Q: What does HSE06 give for B2 FeSi ((001) biaxial strain, ε = +3%) (remark: without LO-TO splitting)?
A: The top zone-centre optical mode is 289 1/cm.
As measured, unstrained FeSi (cubic, P213) has a highest zone-centre phonon of 466 cm⁻¹ (single crystal, 20 K, infrared reflectivity with Kramers-Kronig analysis).

Q: What does r2SCAN give for Heusler MnCo2Si [Fm-3m] (+1% biaxial strain in the (001) plane, other dimensions held)?
A: The calculated band gap is 0.0 eV.
In the lab, unstrained MnCo2Si (full-Heusler, Fm-3m) shows a band gap of 0 eV (metallic, no gap).

Q: What does DD-RSH-CAM give for monoclinic BBaCuSe3 [C2/m] (at 6 GPa)?
A: The calculated minimum vertical band gap is 1.669 eV.

Task: estimate the PBEsol result for Ag2PbO2 [C2/c] (+2.4% biaxial strain in the (010) plane, other dimensions held) (remark: without LO-TO splitting).
Answer: top zone-centre optical mode 467 1/cm

Q: What does DD-r2SCANH+SOC give for tetragonal AsBaBrMg [P4/nmm]?
A: The calculated band gap is 2.3 eV.

Task: estimate the r2SCAN result for orthorhombic Al3Nb5 [Cmmm] (lattice parameters set to Nb5In3 values).
Answer: mean nearest-neighbour (NN) spacing 2.928 Å and mean bond length between the Al site and its 12 nearest neighbours 3.019 Å

Q: What does LDA give for monoclinic MoV5 [C2/m]?
A: The calculated band gap is 0.0 eV.

Task: estimate the PBEsol result for monoclinic AlLiO8S2 [C2/m] (remark: without LO-TO splitting).
Answer: top zone-centre optical mode 1296 1/cm

Q: What does r2SCAN give for monoclinic Ba2LaNbO6 [C2/m] (+1% [100] uniaxial strain) (remark: without LO-TO splitting)?
A: The top zone-centre optical mode is 762 1/cm.

Task: estimate the HSE06 result for monoclinic AlCaDyIr2 [C2].
Answer: average DOS within approximately ±0.4 eV of the Fermi level 0.363 states/eV per atom, spin polarization around the Fermi energy -1.97 % and largest on-site spin moment 5.059 μB

Task: estimate the WC result for trigonal C3NbSiW [P3m1] (remark: doubtful: it includes the strain energy of another functional's geometry).
Answer: ΔHf 0.2 eV per atom

Task: estimate the PBEsol result for orthorhombic BaCl2O4Sb2Sr [Amm2].
Answer: static k value 12

Q: What does PBEsol give for delafossite CuInO2 (-1.5% [11-20] uniaxial strain) (remark: without LO-TO splitting)?
A: The top zone-centre optical mode is 658 1/cm.
In the lab, unstrained CuInO2 (3-layer polytype, R-3m) shows a highest zone-centre phonon of 678 cm⁻¹ (powder, Raman).

Task: estimate the rSCAN result for Al4PAs3 [P-4m2].
Answer: me* 0.31 m_e

Q: What does r2SCAN give for Ba3SrNb2O9 [P-3m1] (+1% uniaxial strain along [11-20])?
A: The total energy per atom referenced to zero strain is 0.747 meV per atom and the uniaxial stress (tension positive) is 1.523 GPa.

Task: estimate the rev-vdW-DF2 result for monoclinic Fe2NiPt3 [C2/m].
Answer: average DOS within approximately ±0.2 eV of the Fermi level 0.934 states/eV per atom, spin polarization around the Fermi energy -53.15 % and largest on-site spin moment 3.027 μB

Q: What does PBEsol give for monoclinic Ca2LaO6Ta [C2/m]?
A: The me* is 0.77 m_e.

Task: estimate the EV93 result for orthorhombic Ca2O7Ta2 [Cmcm] (at 20 GPa).
Answer: mean high-frequency relative permittivity 4.415 and mean long-wavelength refractive index 2.101

Task: estimate the SOGGA result for trigonal CaSr2Te3 [P-3m1].
Answer: ΔHf -1.6 eV per atom

Task: estimate the r2SCAN result for W7Cu [C2/m].
Answer: λ 0.296 and 300 K electron mean free path 10.57 nm

Task: estimate the PET-MAD-S 1.6 (machine-learned potential) result for trigonal Al2InP2Sb [P3m1].
Answer: bulk modulus K 64 GPa

Task: estimate the HSE06 result for orthorhombic AgAuC2N2S2 [Pmn2_1].
Answer: calculated band gap 2.5 eV

Q: What does HSEsol give for orthorhombic Ca2GeP2 [Cmc2_1]?
A: The calculated band gap is 0.6 eV.

Task: estimate the WC result for monoclinic BrClH2K4 [P2/m] (at 6 GPa).
Answer: calculated band gap 4.2 eV

Task: estimate the WC result for MgCd3S3Se [P3m1] (-2.4% biaxial strain in the (0001) plane).
Answer: calculated band gap 1.0 eV

Task: estimate the r2SCAN+D3(BJ) result for trigonal PtS5SeSn2 [P3m1].
Answer: elastic stiffness constant C13 15.92 GPa, elastic stiffness constant C33 27.48 GPa, elastic stiffness constant C44 10.84 GPa and Hill-averaged Poisson ratio 0.242

Task: estimate the PBEsol result for tetragonal Al3Au4 [I4/mmm] (strained +5.4% in shear between [110] and [001]).
Answer: softest optical mode frequency at q = 0 (negative if unstable) 41.77 1/cm

Task: estimate the r2SCAN+SOC result for PbCdSn2Sb4 [I-4].
Answer: atomic volume 38 Å3/atom

Q: What does CAM-B3LYP give for orthorhombic HgMg3Te4 [Amm2] (-2% [001] uniaxial strain)?
A: The calculated minimum vertical band gap is 4.183 eV.

Task: estimate the HSE06 result for trigonal N5Ta2V2Zr [P3m1].
Answer: average DOS within approximately ±0.2 eV of the Fermi level 0.166 states/eV per atom

Q: What does PBEsol give for orthorhombic As4MoTaW2 [Pmm2]?
A: The average DOS within approximately ±0.2 eV of the Fermi level is 0.517 states/eV per atom, the isotropic shear modulus μ (Hill approximation) is 113.5 GPa, the isotropic Young's modulus in the Voigt–Reuss–Hill (VRH) scheme is 287.6 GPa, the Hill-averaged Poisson ratio is 0.267, the longitudinal sound speed in the polycrystalline material is 5.423 km/s and the transverse sound velocity vt of the polycrystalline aggregate is 3.058 km/s.

Task: estimate the CHGNet 0.3.0 (machine-learned potential) result for orthorhombic CuInSSe [I2_12_12_1] (-1.5% [001] uniaxial strain).
Answer: atomic volume 23 Å3/atom